DFT results

Cs3Cu2NbTe4I2 (space group I-42m)
functional: r²SCAN
shear modulus: 2 GPa
Young's modulus (Y): 7 GPa

hexagonal Mg3B5C (space group P-62m)
functional: r²SCAN
formation energy from the elements: -0.17 eV/atom

hexagonal Ti4AlC3 (space group P63/mmc), (10-10)-oriented surface
functional: r²SCAN
surface energy σ: 2.15 J/m^2

triclinic Bi2Hg4TaF12 (space group P1)
functional: r2SCAN+rVV10
density ρ: 8.01 g cm⁻³
E_compound − E_competing phases: 43 meV/atom
cohesive energy Ec: 3.78 eV/atom
DOS at the Fermi level: 0.06 per eV per atom

Au2Sb2TeSe (space group Cc)
functional: r2SCAN+rVV10
density ρ: 8.98 g cm⁻³
cohesive energy Ec: 3.17 eV/atom

cubic SiB2S3 (space group Im-3)
functional: r²SCAN
net magnetization: 0.00 μB/atom

trigonal KTaSb2O6 (space group P-3m1), (0001)-oriented surface
functional: r²SCAN
surface energy σ: 0.27 J/m^2

Sn3As4 (space group R-3)
functional: r²SCAN
volume: 23.2 Å³ per atom

triclinic Ta6O (space group P-1), (1-10)-oriented surface
functional: r²SCAN
surface energy σ: 2.37 J/m^2

monoclinic ScW2C3 (space group C2/m)
functional: r²SCAN
density ρ: 11.55 g cm⁻³
E_compound − E_competing phases: 97 meV/atom
cohesive energy Ec: 7.41 eV/atom
DOS at the Fermi level: 0.26 per eV per atom

tetragonal AgGa2AsS2 (space group I-4m2)
functional: r²SCAN
calculated minimum vertical gap between the valence and conduction bands: 0.65 eV

GeOsS (space group P212121)
functional: r2SCAN+rVV10
formation energy from the elements: -0.31 eV/atom

tetragonal LiFe2AlRh2O8 (space group P43212), (100)-oriented surface
functional: r2SCAN+U
surface energy σ: 1.58 J/m^2

chalcopyrite CuInS2, temperature: 300
functional: Boltzmann equation in PET-MAD, on a structure that the potential relaxed and DFT didn't
orientationally averaged κph at room temperature from the BTE with MLIP force constants: 6.65 W m⁻¹ K⁻¹
lattice contribution to the thermal conductivity at room temperature, maximum over all directions (Boltzmann transport, machine-learnt potential): 6.83 W m⁻¹ K⁻¹
κL along the lowest-κ direction at room temperature (MLIP, BTE): 6.56 W m⁻¹ K⁻¹
lattice thermal conductivity anisotropy ratio κ_max/κ_min at room temperature (BTE, machine-learned potential): 1.04
orientation-averaged phonon thermal conductivity at room temperature excluding phonon-isotope scattering (BTE with MLIP force constants): 6.67 W m⁻¹ K⁻¹
MLIP-predicted mean relative line width of the phonon modes at room temperature from the Peierls-Boltzmann equation: 2.44 %
lab value: thermal conductivity = 3.7 W/(m K) (chalcopyrite)

2H-WTe2
functional: G₀W₀@r2SCAN
G0W0 Fermi surface complexity factor for electrons: 6.8
G₀W₀ conduction-band effective mass in the light-mass direction: 0.42 mₑ
G₀W₀ conduction-band effective mass in the heavy-mass direction: 0.67 mₑ
assured electron Fermi-surface complexity factor Nv*K* at the G₀W₀ level: 5.6
assured electron density-of-states effective mass (G0W0): 1.52 mₑ

monoclinic TiO(SeO3) (space group C2/c)
functional: HSE06
calculated minimum vertical gap between the valence and conduction bands: 3.82 eV

cubic Co2P (space group Fm-3m)
functional: the RPA on formation and cohesion (on r2SCAN's orbitals)
E_coh (RPA): 4.34 eV/atom

Fe3Ni (space group R-3m), (21-31) surface
functional: r²SCAN
surface energy σ: 2.58 J/m^2

trigonal BaCu2GeSe4 (space group P3121)
functional: HSE06
calculated minimum vertical gap between the valence and conduction bands: 1.67 eV
lab value: optical gap = 1.91 eV (at an unstated temperature)

orthorhombic Cs2Zn3Se4 (space group Ibam)
functional: r²SCAN
density ρ: 4.97 g cm⁻³
E_compound − E_competing phases: -36 meV/atom
cohesive energy Ec: 2.87 eV/atom

Cs3KHf2O6 (space group Ama2)
functional: r²SCAN
formation energy from the elements: -2.69 eV/atom

rhombohedral TaC (space group R-3m), (01-18)-oriented surface
functional: r²SCAN
surface energy σ: 2.58 J/m^2
lab value: TaC (phase not stated): mean surface energy = 1.29 J/m² (1373 K)

Ti2InB2 (space group P-6m2)
functional: r²SCAN
bulk modulus K: 156 GPa

orthorhombic TlInF6 (space group Pmn21), carriers: electrons
functional: PBEsol, with HSE06's band energies
best-axis electron mobility from a full-matrix-element calculation: 53 cm2/V·s
electron mobility weighted by the density-of-states effective mass to the power 3/2: 12 cm2/V·s
electron transport relaxation time τe: 11 fs
magnitude of the Seebeck coefficient at an electron concentration of 10¹⁸ cm⁻³ in that model: 330 μV K⁻¹
acoustic-mode share of the resistance to electron transport, to the nearest 5 percent: 0.00 %
electron density-of-states effective mass (HSE06): 0.39 mₑ